When CdNiO₂ (R3̄m, No. 166) is calculated with r2SCAN+U, the shear modulus μ is 71 GPa and the elastic modulus is 188 GPa.

When NiS2O6F2 (P-3) is calculated with r2SCAN+U+rVV10 (remark: without scattering by spins), the κL along a at 300 K (BTE, r2SCAN+U) is 3.53 W/(m·K), the b-axis lattice thermal conductivity κl at T = 300 K from Boltzmann transport theory at the r²SCAN+U level is 3.53 W/(m·K), the κph ∥ c (300 K, BTE, r2SCAN with Hubbard U) is 0.92 W/(m·K), the average κL at 300 K without isotope scattering (r2SCAN+U, phonon BTE) is 2.67 W/(m·K) and the maximum directional κL at 300 K from the r2SCAN+U phonon Boltzmann transport equation is 3.53 W/(m·K).

When Lu3Mg2N4 (R-3m) is calculated with DFT (PBEsol), the average volume per atom is 13 Å^3/atom.

When A15 Ti₃Sb is calculated with DFT (PBEsol), the net magnetization is 0.0 Bohr magnetons per atom.

When LiTiB₄ (P6/mmm, No. 191) (spin-orbit: if heavy) is calculated with r2SCAN meta-GGA, the ρph(300 K) along the best-conducting direction (r2SCAN, SOC-corrected where applicable) is 10.58 micro-ohm cm, the maximum-to-minimum directional resistivity ratio from r2SCAN with any spin-orbit coupling correction is 3.14, the Ziman resistivity ρe-ph at T = 77 K (r²SCAN plus SOC correction, if any) is 0.53 micro-ohm cm, the phonon-limited TCR at 300 K is 0.534 % per K, the electron Drude lifetime τD at T = 300 K from r2SCAN, with spin–orbit correction if any is 16.6 fs and the r2SCAN plasma energy including any spin-orbit correction is 4.64 eV.

We ran r2SCAN meta-GGA on titanium dioxide (TiO₂) (Pmmn, No. 59) and found that its average volume per atom is 11 Å^3/atom. Experiment gives TiO2 (P42/mnm) a volume of 10.41 Å³/atom (diffraction).

We ran r2SCAN+DMFT at 600 K with no U on the anions, paramagnetic, from the conductivity under 0.5 eV on rhombohedral vanadium(III) oxide (double counting: following, bands: r2scan, kelvin: 600, wavelength: 633) and found that its DMFT plasma energy from the partial conductivity sum rule with a cutoff of 0.5 eV is 2.90 eV.

We ran phonons at Γ and the response to a field (r2SCAN+rVV10) on CdZnSb₄ (P2₁2₁2₁, No. 19) and found that its static permittivity entered in the AMSET transport calculation is 13.7 and its effective polar-optical-phonon (POP) energy is 15 meV.

We ran r2SCAN meta-GGA on Ra2Pd2Au (Cmcm) and found that its shear modulus μ is 16 GPa and its elastic modulus is 42 GPa.

When Ag2MgGeTe4 (I-4) (temperature: 300) is calculated with Boltzmann equation in r2SCAN, the direction-averaged lattice contribution to the thermal conductivity at 300 K from Boltzmann transport theory at the r2SCAN level is 1.06 W/(m·K), the minimum principal component of κph(300 K) from the BTE at the r²SCAN level is 1.06 W/(m·K), the ratio of maximum to minimum directional lattice thermal conductivity at 300 K from the Boltzmann transport equation with the r2SCAN functional is 1.00, the average phonon broadening relative to mode frequency at 300 K from the BTE with the r2SCAN functional is 4.00 % and the wave-like tunneling fraction of the lattice thermal conductivity at 300 K from the Boltzmann transport equation with r2SCAN is 7.43 %.

We ran r2SCAN meta-GGA on iron digermanide (FeGe₂) (I4/mcm, No. 140) and found that its D_calc is 7.77 g/cm^3, its energy above the convex hull of competing phases is 130 meV/atom, its E_coh is 4.05 eV per atom and its electronic density of states at the Fermi level N(EF) is 0.15 per eV per atom. In the lab, it shows a density of 7.7 g/cm³ (tetragonal).

We ran Boltzmann equation in the hybrid HSE06, with Pd's mass set to 195 on half-Heusler LaPdBi (temperature: 300, mass of: Pd, mass: 195.0) and found that its average lattice thermal conductivity at 300 K from the Boltzmann transport equation (HSE06, mass of one element changed) is 2.61 W/(m·K), its lattice thermal conductivity along the most conductive direction at 300 K from the Boltzmann transport equation (HSE06, atomic mass of one element changed) is 2.61 W/(m·K), its smallest principal value of the HSE06 BTE lattice thermal conductivity tensor at 300 K with the mass of one element artificially altered is 2.61 W/(m·K), its ratio of maximum to minimum directional lattice thermal conductivity at 300 K from the Boltzmann transport equation with HSE06 and a modified atomic mass for one element is 1.00, its average isotopically pure lattice thermal conductivity at 300 K (BTE, HSE06, atomic mass of one element changed) is 2.65 W/(m·K) and its HSE06-BTE average phonon linewidth normalized by frequency at 300 K with mass substitution on one element is 1.08 %.

When Li₂WMo₃N₆ (P6₃/mcm, No. 193) is calculated with r2SCAN meta-GGA, the theoretical band gap is 0.0 eV.

When Sc3P2S (P-3m1) (spin-orbit: if heavy) is calculated with r2SCAN meta-GGA, the ρph(300 K) along the best-conducting direction (r2SCAN, SOC-corrected where applicable) is 13.15 micro-ohm cm, the maximum-to-minimum directional resistivity ratio from r2SCAN with any spin-orbit coupling correction is 1.56, the Ziman resistivity ρe-ph at T = 77 K (r²SCAN plus SOC correction, if any) is 1.21 micro-ohm cm, the d ln ρe-ph/dT at T = 300 K (r2SCAN, SOC-corrected where applicable) is 0.407 % per K, the electron Drude lifetime τD at T = 300 K from r2SCAN, with spin–orbit correction if any is 19.7 fs and the unscreened plasma frequency ωp from the r²SCAN functional is 4.07 eV.

When alpha-GeTe (R3m) (start: r²SCAN, carriers: holes) is calculated with G0W0@r2SCAN, with spin-orbit coupling where it matters, at 300 K, the G0W0 hole density-of-states effective mass is 0.81 m0.

When lutetium pyrosilicate (Lu₂Si₂O₇) (C2/m, No. 12) is calculated with r2SCAN meta-GGA, the average sound velocity vm is 3.69 km/s, the fastest elastic wave speed in any crystal direction is 7.39 km/s, the slowest speed of sound in any crystal direction is 2.60 km/s, the polycrystalline acoustic impedance is 39.8 MRayl and the Cahill–Watson–Pohl κL,min at T = 300 K is 1.13 W/(m·K).